Computed values

Task: estimate the r2SCAN+rVV10 result for Ga2GeTe2 in P-3m1.
Answer: shear elastic modulus 20 GPa and modulus of elasticity 48 GPa

Task: estimate the hybrid DFT (HSE06) result for Bi3B4Br5 in No. 1.
Answer: calculated bandgap 1.62 eV

Q: What does DFT (r2SCAN) give for Sc16CsN16 in No. 111?
A: The formation enthalpy is -2.02 eV per atom.

Task: estimate the r2SCAN+rVV10 result for InZn2AsTe2 in No. 31.
Answer: D_calc 5.67 g cm⁻³, signed distance to the hull of all other phases (positive above) 5 meV/atom and cohesive energy of the solid 2.82 eV per atom

Q: What does DFT (PBEsol) give for HfTa2C2 in R-3m?
A: The cell volume per atom is 13.0 Å³ per atom.

Task: estimate the r2SCAN+rVV10 result for InHgAs2 in No. 115.
Answer: magnetic moment per atom 0.00 μB/atom

Q: What does r2SCANh give for TcZn3Mg12Te16 in No. 217?
A: The D_calc is 4.16 g cm⁻³ and the signed distance to the hull of all other phases (positive above) is 62 meV/atom.

Q: What does r2SCAN+rVV10 give for rhombohedral Sb2Te3 in R-3m?
A: The shear elastic modulus is 20 GPa and the modulus of elasticity is 50 GPa.
Measurements on Sb2Te3 (R-3m) find a shear modulus of 18 GPa (polycrystal, 300 K, resonant ultrasound) and a Young's modulus of 45 GPa (polycrystal, 300 K, resonant ultrasound).

Task: estimate the r2SCAN+rVV10 result for ordered AlSe0.25S0.75 in No. 194.
Answer: incompressibility 34 GPa

Q: What does r2SCAN+rVV10 give for Ga4Al2SbAs5 in P3m1?
A: The incompressibility is 71 GPa.

Task: estimate the r2SCANh result for InCd8Cu15Si8Te8S24 in No. 1.
Answer: magnetic moment per atom 0.00 μB/atom

Task: estimate the DFT (r2SCAN) result for the (012) surface of Mn4GeP in Pnma.
Answer: workfunction 4.22 eV

Task: estimate the a learned potential, on a structure that the potential relaxed and DFT didn't result for KBaNiSbO6 in P3m1.
Answer: volume of the MLFF-optimized structure without DFT optimization 14.63 Å³ per atom, MLIP formation energy (MLIP-relaxed structure, no DFT relaxation) -1.818 eV per atom and MLIP energy above competing phases (MLIP-relaxed structure, no DFT relaxation) 98 meV/atom

Task: estimate the r2SCAN+U result for TiCuO3 in No. 2.
Answer: incompressibility 127 GPa

Q: What does a learned potential, on a structure that the potential relaxed and DFT didn't give for K2BaB3CN2 in C2?
A: The volume of the MLFF-optimized structure without DFT optimization is 25.30 Å³ per atom, the MLIP formation energy (MLIP-relaxed structure, no DFT relaxation) is -0.647 eV per atom and the MLIP energy above competing phases (MLIP-relaxed structure, no DFT relaxation) is 65 meV/atom.

Task: estimate the DFT (r2SCAN) result for a neutral missing oxygen atom in YBiB2O6 in No. 148.
Answer: net magnetic moment of the vacancy supercell relative to the pristine supercell 0.00 Bohr magnetons

Task: estimate the hybrid DFT (HSE06) result for SnS2O8 in No. 205.
Answer: cell volume per atom 11.8 Å³ per atom

Task: estimate the r2SCAN+rVV10 result for MoFeSi in Pnma.
Answer: formation enthalpy -0.31 eV per atom

Q: What does DFT (r2SCAN) give for the (10-11) surface of CaLaSb2 in R-3m?
A: The workfunction is 3.27 eV.

Q: What does DFT (r2SCAN) give for the (001) face of inverse spinel Ga2NiO4 in No. 74 (remark: may be polar)?
A: The E_surf is 1.84 J m-2.

Task: estimate the DFT (r2SCAN) result for the (213) surface of ZrVIr in Amm2.
Answer: E_surf 2.57 J m-2

Q: What does DFT (r2SCAN) give for RuIrSb2Te2 in P21?
A: The D_calc is 9.82 g cm⁻³, the signed distance to the hull of all other phases (positive above) is 121 meV/atom, the cohesive energy of the solid is 4.15 eV per atom and the DOS at EF is 0.78 per eV per atom.

Task: estimate the the study of doping limits (r2SCAN+rVV10, against HSE06's band edges) result for CdIr2Se4 in Fd-3m.
Answer: Fermi-level limit for hole doping, measured upward from the top of the valence band -0.45 eV and EC − EF at the n-type doping limit 0.39 eV

Task: estimate the r2SCAN+rVV10 result for the (111) surface of Li4In6Se11 in C2 (remark: perhaps lowered by a distortion).
Answer: E_surf 0.64 J m-2

Task: estimate the r2SCAN+rVV10 result for MoZnTeO6 in No. 18.
Answer: shear elastic modulus 34 GPa and modulus of elasticity 88 GPa

Q: What does DFT (PBEsol) give for Sc4O4N in No. 166?
A: The calculated bandgap is 0.00 eV.

Task: estimate the DFT (r2SCAN) result for Sc2B3C in No. 69.
Answer: incompressibility 214 GPa

Task: estimate the DFT (r2SCAN) result for GaPd2Ca in No. 225.
Answer: D_calc 7.71 g cm⁻³, signed distance to the hull of all other phases (positive above) 201 meV/atom, cohesive energy of the solid 3.89 eV per atom and DOS at EF 0.49 per eV per atom

Q: What does DFT (r2SCAN) give for the (001) surface of BaHf6N9 in P2/m?
A: The E_surf is 1.06 J m-2.

Q: What does hybrid DFT (HSE06) give for Ru4HgNa3O12 in No. 146?
A: The magnetic moment per atom is 0.05 μB/atom.

Q: What does hybrid DFT (HSE06) give for SnSrSe2 in No. 12?
A: The calculated Eg^dir is 1.33 eV and the calculated band-gap energy (incl. SOC) is 1.25 eV.

Q: What does r2SCAN+rVV10 give for Y(O2)(OH)·3H2O in No. 11?
A: The magnetic moment per atom is 0.00 μB/atom.